Computed values

Na7Be8MnSiO4(AsO4)7 (I-4)
functional: DFT (r2SCAN)
shear modulus μ: 42 GPa
Young's modulus E: 106 GPa

ZnNi12O6(OH)10F4 (C2/m)
functional: r²SCAN+U
shear modulus μ: 47 GPa
Young's modulus E: 122 GPa

MgAl2N2 (R-3m)
functional: DFT (r2SCAN)
shear modulus μ: 96 GPa
Young's modulus E: 238 GPa

cubic MoSeBr (F-43m, #216)
functional: r²SCAN+rVV10
shear modulus μ: 40 GPa
Young's modulus E: 99 GPa

monoclinic Cu2Ga4O7 (C2/m, #12)
functional: r²SCAN+U+rVV10
shear modulus μ: 64 GPa
Young's modulus E: 173 GPa

hexagonal TaIr7 (P-6m2, #187)
functional: DFT (r2SCAN)
shear modulus μ: 200 GPa
Young's modulus E: 505 GPa

monoclinic Ba2MnO3 (C2/c, #15)
functional: r²SCAN+U
shear modulus μ: 36 GPa
Young's modulus E: 93 GPa

orthorhombic La2SiSb (Cmcm, #63)
functional: DFT (r2SCAN)
shear modulus μ: 31 GPa
Young's modulus E: 77 GPa

tetragonal V3Pt4 (I4/mmm, #139)
functional: DFT (r2SCAN)
shear modulus μ: 117 GPa
Young's modulus E: 299 GPa

rhombohedral TlGaF6 (R-3, #148)
functional: r²SCAN+rVV10
shear modulus μ: 27 GPa
Young's modulus E: 66 GPa

trigonal Ba2Sc6C3Te6 (P-31m, #162)
functional: DFT (r2SCAN)
shear modulus μ: 20 GPa
Young's modulus E: 54 GPa

rhombohedral Ni2Pt3 (R-3m, #166)
functional: DFT (r2SCAN)
shear modulus μ: 95 GPa
Young's modulus E: 251 GPa

orthorhombic ReRuAlSi2 (Cmcm, #63)
functional: DFT (r2SCAN)
shear modulus μ: 159 GPa
Young's modulus E: 389 GPa

hexagonal Sc2CI (P6_3/mmc, #194)
functional: DFT (r2SCAN)
shear modulus μ: 60 GPa
Young's modulus E: 145 GPa

monoclinic KSrSiTe3 (C2/m, #12)
functional: DFT (r2SCAN)
shear modulus μ: 10 GPa
Young's modulus E: 26 GPa

BiZnO2Cl (P4mm)
functional: DFT (r2SCAN)
shear modulus μ: 25 GPa
Young's modulus E: 67 GPa

tetragonal Li5BeVSiO8 (P-42m, #111)
functional: DFT (r2SCAN)
shear modulus μ: 56 GPa
Young's modulus E: 141 GPa

tetragonal Ti15Mo5N19 (P4/m, #83)
functional: DFT (r2SCAN)
shear modulus μ: 177 GPa
Young's modulus E: 444 GPa

orthorhombic Y3Zn4Si4 (Immm, #71)
functional: DFT (r2SCAN)
shear modulus μ: 64 GPa
Young's modulus E: 156 GPa

trigonal Li3BiZn2O6 (P3_112, #151)
functional: r²SCAN+rVV10
shear modulus μ: 59 GPa
Young's modulus E: 151 GPa

monoclinic Nb2Se (C2/m, #12)
functional: DFT (r2SCAN)
shear modulus μ: 54 GPa
Young's modulus E: 141 GPa

tetragonal BaCa4Pt2In (I4/mcm, #140)
functional: DFT (r2SCAN)
shear modulus μ: 18 GPa
Young's modulus E: 48 GPa

orthorhombic ordered Sn0.25Ge0.5Si0.25 (Pna2_1, #33)
functional: DFT (r2SCAN)
shear modulus μ: 49 GPa
Young's modulus E: 118 GPa

CoNi3Ge4 (Pmn21)
functional: DFT (r2SCAN)
shear modulus μ: 72 GPa
Young's modulus E: 187 GPa

ReB2-type manganese diboride
functional: DFT (r2SCAN)
shear modulus μ: 239 GPa
Young's modulus E: 549 GPa

orthorhombic NbMoAl6 (Cmmm, #65)
functional: DFT (r2SCAN)
shear modulus μ: 102 GPa
Young's modulus E: 247 GPa

rhombohedral InSnO2 (R-3m, #166)
functional: DFT (r2SCAN)
shear modulus μ: 47 GPa
Young's modulus E: 125 GPa

monoclinic KNbTe2 (P2_1/m, #11)
functional: r²SCAN+rVV10
shear modulus μ: 23 GPa
Young's modulus E: 60 GPa

monoclinic Cd3Se2S (Cc, #9)
functional: r²SCAN+rVV10
shear modulus μ: 15 GPa
Young's modulus E: 41 GPa

orthorhombic NaBeN (Cmce, #64)
functional: DFT (r2SCAN)
shear modulus μ: 39 GPa
Young's modulus E: 101 GPa

cubic ScRu2Sb (Fm-3m, #225)
functional: r²SCAN+rVV10
shear modulus μ: 119 GPa
Young's modulus E: 299 GPa

MgSiO3 (C2/m)
functional: DFT (PBEsol)
shear modulus μ: 84 GPa
Young's modulus E: 208 GPa
experiment: MgSiO3 (orthorhombic perovskite (Pbnm), Pnma): shear modulus 175 GPa (300 K, Brillouin light scattering); MgSiO3 (phase not stated): Young's modulus 90 GPa (ceramic)